Compound	Space group	Case	Functional	Remark	Result	experiment
TiNbSi4	F222	-	LDA	-	volume 14 Å³/atom	-
Al₃B₅As₈	Pm, No. 6	P = 6 GPa	rev-vdW-DF2	-	density of states within about 0.4 eV of the Fermi level 0.188 states/eV per atom	-
Mn3Fe3Sn2	P-6m2	+1.5% biaxial strain in the (0001) plane	r2SCAN	-	net magnetic moment 2.2 μB/atom	-
HgCuAs	P4/nmm, No. 129	P = 1.5 GPa	r²SCAN+SOC	-	density of states within about 0.2 eV of the Fermi level 0.312 states/eV per atom	-
FeVSi₂	P2₁, No. 4	-	MACE-MPA-0 (machine-learned potential)	-	formation energy -0.4 eV/atom	-
Ge₄Si	Imma, No. 74	under biaxial strain of -3% in the (001) plane	Tersoff (force field)	-	volume 21 Å³/atom	-
TaMo₃Te₈	-	isolated sheet	r²SCAN+rVV10	-	work function 5.1 eV	-
PbSnSeTe	P3m1	-	PBEsol0	-	calculated smallest direct gap 1.794 eV	-
4H-Ge	P6₃/mmc, No. 194	under biaxial strain of +0.75% in the (0001) plane	PBE	-	lowest optical phonon at the zone centre (negative if imaginary) 46.96 cm⁻¹	-
SnSSe	P2₁/m, No. 11	-	PBE+D3	-	calculated smallest direct gap 0.873 eV	-
Hf₂NbMoN₄	P3m1, No. 156	-	r2SCAN	-	density of states within about 0.2 eV of the Fermi level 0.481 states/eV per atom	-
L21 VMn₂Si	-	-	PBEsol	-	density of states within about 0.2 eV of the Fermi level 0.719 states/eV per atom; mean Fermi velocity 2.451 10⁵ m/s; spin polarisation near the Fermi level -31.36 %; shear modulus (Hill average) 141.2 GPa; Young's modulus (Hill average) 356.9 GPa; elastic constant C11 407.6 GPa	-
NiZnV₂O₇	C2, No. 5	-	r2SCAN	-	largest spin moment on one atom 1.670 μB	-
KNaH₂S₂	Pm, No. 6	-	PBE	-	transverse speed of sound in a polycrystal 1.825 km/s; elastic Debye temperature 216.5 K	-
Co	Fm3̄m, No. 225	-	r2SCAN	-	volume 11 Å³/atom	volume 11.13 Å³/atom (291 K, diffraction)
KIF₂	R3̄m, No. 166	-	PBE+D3(BJ)	-	calculated smallest direct gap 2.514 eV	-
Mg3P2	Ia-3	-	PBEsol	-	calculated band gap 1.5 eV	band gap 1.6 eV (approximate value)
Ga₂AlP₃	C222, No. 21	-	PBE0@PBE	-	calculated band gap 2.9 eV	-
ReO3-type WO₃	-	under biaxial strain of +3% in the (001) plane	PBE	-	calculated band gap 0.4 eV	unstrained WO3 (phase not stated): band gap 2.8 eV (orthorhombic)
Ta₂TiIrO₈	Imm2, No. 44	-	PET-OMat-S (machine-learned potential)	without LO-TO splitting	highest zone-center phonon frequency 739 cm-1	-
Zn₂SnGeO₆	R3, No. 146	under biaxial strain of +1.5% in the (0001) plane	HSE06@PBE	-	calculated smallest direct gap 3.627 eV	-
HfSSe	P3m1, No. 156	+4.5% [11̄00]/[0001] shear strain	PBE+D3(BJ)	-	mean distance to the nearest neighbour 2.580 Å; shortest distance from S to its first shell of neighbours 2.537 Å; longest distance from S to its first shell of neighbours 2.540 Å	-
TaSnS₄	-	isolated sheet, lattice fixed to that of TaSnSe₄	PBE	-	lowest optical phonon at the zone centre (negative if imaginary) -98.97 cm⁻¹	-
Eu3Ni2In7	Cmmm	-	PBE+U	-	formation energy -0.3 eV/atom	-